Computed values

Crystal & Space group & Case & measured & Method & Remark & Result \\
\hline
Ba$_{3}$Au$_{4}$Cu$_{2}$ & C2/m, No. 12 & (010) face, 4.6 Å thick film & - & optB88-vdW & - & DOS within ~0.2 eV of E$_{F}$ 0.406 states/eV per atom \\
ZnPt$_9$La$_3$B$_2$ & P$\bar{3}$m1 & chlorine substitutional on boron (ClB), 1 out of 4 & - & r²SCAN & - & substitution energy E$_{sub}$ 0.79 eV \\
Ta$_{4}$Mo$_{2}$RuCo & R$\bar{3}$m, No. 166 & point defect W$_{Mo}$, 1 out of 8 & - & r2SCAN+rVV10 & - & DOS within ~0.4 eV of E$_{F}$ 0.398 states/eV per atom; spin polarisation in the vicinity of the Fermi level 26.55 %; net spin magnetic moment per cell 5.064 μ_B; largest atomic spin magnetic moment 1.529 μ_B \\
SrCaNCl & R3m & (11-20) surface, 7.5 Å film & - & r²SCAN & - & CBM depth below vacuum 1.31 eV \\
Co2Ag2Cu & R3m & (11-20) surface, 5.3 Å film & - & r²SCAN & doubtful & spin polarisation in the vicinity of the Fermi level -43.29 % \\
infinite-layer LaNiO$_{2}$ & - & - & a = 3.958, c = 3.363 Å (infinite-layer tetragonal, 300 K, powder XRD) & GGA-PBEsol & - & unit cell dimension a 3.883 Å; c 3.355 Å \\
LiF & I4/mmm, No. 139 & point defect v$_{Li}^{0}$, 32-atom simulation cell, -1.6% equibiaxial strain parallel to (001) & - & PBEsol+D3 & - & net spin magnetic moment per cell 0.994 μ_B; largest atomic spin magnetic moment 0.096 μ_B \\
YRuSn$_{2}$ & - & slab cut parallel to the (001) plane, thickness ≈ 11 Å, indices referred to the ordered cell, Pb substituted for the outermost Sn & - & GGA-PBEsol & - & DOS within ~0.2 eV of E$_{F}$ 0.626 states/eV per atom \\
LuPb$_{2}$SbO$_{6}$ & C2/m, No. 12 & point defect H$_{i}^{0}$, 30-atom simulation cell, with respect to the elemental phases & - & GGA-PBEsol & doubtful: the cell's symmetry or starting geometry may have kept it from a lower structure & formation enthalpy 2.34 eV \\
YScGa & P4/nmm, No. 129 & (100) face, 12.7 Å thick film & - & HSEsol & - & calculated band gap 0.00 eV \\
Hf$_{3}$SiN & Cmcm, No. 63 & (110) face, 12.9 Å thick film & - & r²SCAN & - & average distance from each atom to its closest neighbor 2.286 Å; film thickness measured between the outermost atomic centers 11.75 Å; shortest interatomic distance 2.087 Å \\
Zn7Al & Fm-3m & Si substituting for Al, 1 in 4 & - & r²SCAN & doubtful & substitution energy E$_{sub}$ 0.77 eV \\
Mg$_{3}$La$_{3}$Au$_{2}$In & P$\bar{6}$2m, No. 189 & (10$\bar{1}$0) face, 6.5 Å thick film & - & r²SCAN & - & surface formation energy 1.04 J/m² \\
Ba$_{2}$LaNbO$_{6}$ & P2$_{1}$/c, No. 14 & point defect v$_{O}^{0}$ (site 3 of 3), 40-atom simulation cell, with respect to the elemental phases & - & r2SCAN+rVV10 & doubtful: it includes the strain energy of another functional's geometry & formation enthalpy 6.80 eV \\
Ga$_{2}$Te$_{5}$ & I4/m, No. 87 & point defect Cr$_{Te}$ (4-fold site), 1 out of 20 & - & r²SCAN & - & unit cell dimension a 8.108 Å; c 6.911 Å; average distance from the dopant site to its 4 nearest neighbors 2.816 Å; volume change per atom -0.993 % \\
CsTl$_{3}$Cd$_{2}$Ti$_{2}$O$_{8}$ & P$\bar{4}$, No. 81 & - & - & HSE & - & calculated band gap 3.50 eV \\
WGe$_{2}$ & - & slab cut parallel to the (101) plane, ≈12 Å thick, Ge → As substitution at the outermost Ge sites & - & MVS & - & DOS within ~0.2 eV of E$_{F}$ 0.244 states/eV per atom \\
Cu$_{3}$GeTe$_{4}$ & I$\bar{4}$2m, No. 121 & point defect v$_{Cu}^{0}$ (site 1 of 2), 32-atom simulation cell, with respect to the elemental phases & - & MACE-MPA-0 (machine-learned potential) & - & formation enthalpy 0.64 eV \\
Ni$_{4}$Au$_{3}$ & I4/mmm, No. 139 & - & - & GGA-PBEsol & - & volume 13.3 A^3/atom \\
NbRuPt2 & P4/mmm & Cu substituting for Pt, 12.5% Cu & - & r2SCAN-L & - & DOS within ~0.4 eV of E$_{F}$ 0.539 states/eV per atom \\
Hf$_{12}$Al$_{3}$Sn & P4/mmm, No. 123 & - & - & TM & - & DOS within ~0.4 eV of E$_{F}$ 0.868 states/eV per atom \\
B$_{3}$AlNP$_{3}$ & Amm2, No. 38 & - & - & GFN1-xTB (tight binding) & - & Hill shear modulus 91.95 GPa; aggregate Young's modulus Y (VRH) 225.9 GPa; ν$_{H}$ 0.229; hardness (Vickers, empirical estimate) 13.88 GPa; longitudinal sound velocity v$_{l}$ (polycrystalline) 9.616 km/s; v$_{t}$ (polycrystal) 5.704 km/s \\
Ta2GaC MAX phase & P63/mmc & - & - & LDA & - & DOS within ~0.4 eV of E$_{F}$ 0.358 states/eV per atom \\
Ti$_{2}$TaNbN$_{4}$ & I4/mmm, No. 139 & (100) face, 6.5 Å thick film & - & r²SCAN & - & surface formation energy 1.48 J/m² \\
Ca2Ir2GeSi & P4mm & neutral Ca vacancy (14-fold site), 24-atom cell, from the pure elements & - & HSE & doubtful: it includes the strain energy of another functional's geometry & formation enthalpy 2.02 eV \\
YAuCuSi$_{2}$ & I$\bar{4}$m2, No. 119 & - & - & PET-OMAD-S (machine-learned potential) & - & volume 16.6 A^3/atom \\
SrMg$_{3}$Cu & P2$_{1}$/m, No. 11 & (110) face, 8.1 Å thick film & - & HISS & - & calculated band gap 0.00 eV \\
A15 Nb$_{3}$Te & - & point defect Li$_{Nb}$, 16.7% Li doping & - & r²SCAN & - & unit cell dimension a 5.254 Å; average distance from the dopant site to its 14 nearest neighbors 3.051 Å; volume change per atom -0.965 % \\
Zr4GaSi & P4/mcc & (101) surface, 6.2 Å film & - & r²SCAN & - & work function φ 3.40 eV \\
ScTi$_{4}$In$_{5}$ & P4/mmm, No. 123 & (110) face, 8.5 Å thick film & - & HSE03 & - & work function φ 3.94 eV \\
Ba$_{2}$ZnO$_{3}$ & C2/c, No. 15 & - & - & MACE-MPA-0+D3(BJ) (machine-learned potential) & - & heat of formation -2.40 eV atom⁻¹ \\
SrPdSb & I41md & (100) surface, 9.0 Å film & - & LDA & - & work function φ 3.75 eV \\